Simulation summary

| Crystal | Symmetry | System | Theory | Remark | Result | experimental value |
|---|---|---|---|---|---|---|
| Ni₂Tl₂Te₃ | #139 | - | r2SCAN+rVV10 | the magnetic order is undecided | largest atomic moment 0.58 μB; magnetisation 0.00 T; size of the spin polarisation at Fermi level 0.0 %; lead of parallel spins over the best other order -2 meV per magnetic atom | - |
| ThMgCu₂Se₄ | #164 | - | DFT-r2SCAN | - | formation energy -1.03 eV/atom | - |
| Pd₃Rb₂Se₄ | #70 | - | DFT-r2SCAN | - | magnetic moment 0.00 μB/atom | - |
| scheelite-type calcium molybdenum oxide | #88 | - | DFT-HSE06 | - | calculated least direct gap 4.86 eV | band gap 3.79 eV (tetragonal scheelite, powder, UV-vis diffuse reflectance) |
| Zr5Ir3H | P63/mcm | - | a learned potential, at 300 K with vibrations, on a structure that the potential relaxed and DFT didn't | - | volume at 300 K with vibrations by a learned potential 17.09 Å³ per atom | - |
| CaBaAs₂ | #187 | temperature: 300 | Boltzmann equation in PET-MAD, on a structure that the potential relaxed and DFT didn't | - | share of the lattice thermal conductivity that is tunnelling between modes at 300 K by the Boltzmann equation in a learned potential 1 %; share of the heat-carrying phonons' scattering that is by four-phonon collisions at 300 K by the Boltzmann equation in a learned potential 7 %; free path beyond which half of the heat is carried at 300 K by the Boltzmann equation in a learned potential 27.7 nm | - |
| Mn₂NaO₄ | #10 | - | r2SCAN+U | - | density 3.82 g/cm³ | - |
| Zr₃LiP₄ | #139 | - | DFT-PBEsol | - | volume 17.8 Å³/atom | - |
| Ba₂Tl₂Si₂O₇ | #166 | - | DFT-r2SCAN | - | hole mass in the heaviest direction 1.82 mₑ; holes' distance to the next band at their edge 0.70 eV; electrons' least distance to the next band, among the states near their edge 1.45 eV; holes' least distance to the next band, among the states near their edge 0.48 eV | - |
| CaAl2O4 | C2 | - | DFT-r2SCAN | - | static dielectric constant 14.8 | - |
| InNi₃As | #187 | - | DFT-PBEsol | - | mean linear thermal expansion at 300 K in the full quasi-harmonic approximation by PBEsol 15.9 10⁻⁶/K; share of the other modes' expansion at 300 K that stiffening modes cancel, by PBEsol 0.0 % | - |
| Bi₂AgS₃Cl | #11 | - | HSE06 with spin-orbit coupling | - | calculated band gap 1.17 eV | - |
| NiNaAsH | #187 | - | DFT-r2SCAN | - | formation energy -0.20 eV/atom | - |
| Mo₂WTe₆ | #160 | - | r2SCAN with spin-orbit coupling | - | split-off energy of the valence edge in r2SCAN 0.157 eV; spin splitting at the valence edge in r2SCAN 0.000 meV; Rashba coefficient of the valence edge in r2SCAN 0.01 eV Å; spin splitting at the conduction edge in r2SCAN 56 meV; valley splitting of the valence edge in r2SCAN 0.000 meV | - |
| tin dichloride (SnCl₂) | #164 | nonmagnetic calculation | r2SCAN+rVV10 | - | volume 29.6 Å³/atom | SnCl2 (Pnma): volume 26.49 Å³/atom (diffraction) |
| CuCsTe | #194 | - | r2SCAN, of the electrons alone, at long wavelengths | - | birefringence 0.679; refractive index 2.538 | - |
| Be₂Au | #227 | - | DFT-r2SCAN | - | volume 10.9 Å³/atom | - |
| Zn₄CsAs₃ | #123 | - | DFT-r2SCAN | - | density 5.51 g/cm³ | - |
| Tc₂NbTa | #225 | - | DFT-r2SCAN | - | magnetic moment 0.00 μB/atom | - |
| SbAsO₃ | #7 | - | HSE06+D3 | - | calculated band gap 3.39 eV | - |
| chalcopyrite zinc germanium diphosphide | - | - | r2SCAN+rVV10 | - | lowest optical vibration at Γ 100 cm⁻¹; highest vibration at Γ, with the longitudinal shift 406 cm⁻¹; mean frequency of the polar vibrations 336 cm⁻¹ | - |
| SnPbI₄ | #26 | - | rev-vdW-DF2 | - | density 5.53 g/cm³; energy above competing phases 1 meV/atom | - |
| olivine-type MgCaGeO₄ | - | - | r2SCAN+rVV10 | - | magnetic moment 0.00 μB/atom | - |
| SrRu2P2 | I4/mmm | - | DFT-PBEsol | - | rise of pressure for each kelvin at fixed volume and 300 K by PBEsol 2.22 MPa/K | - |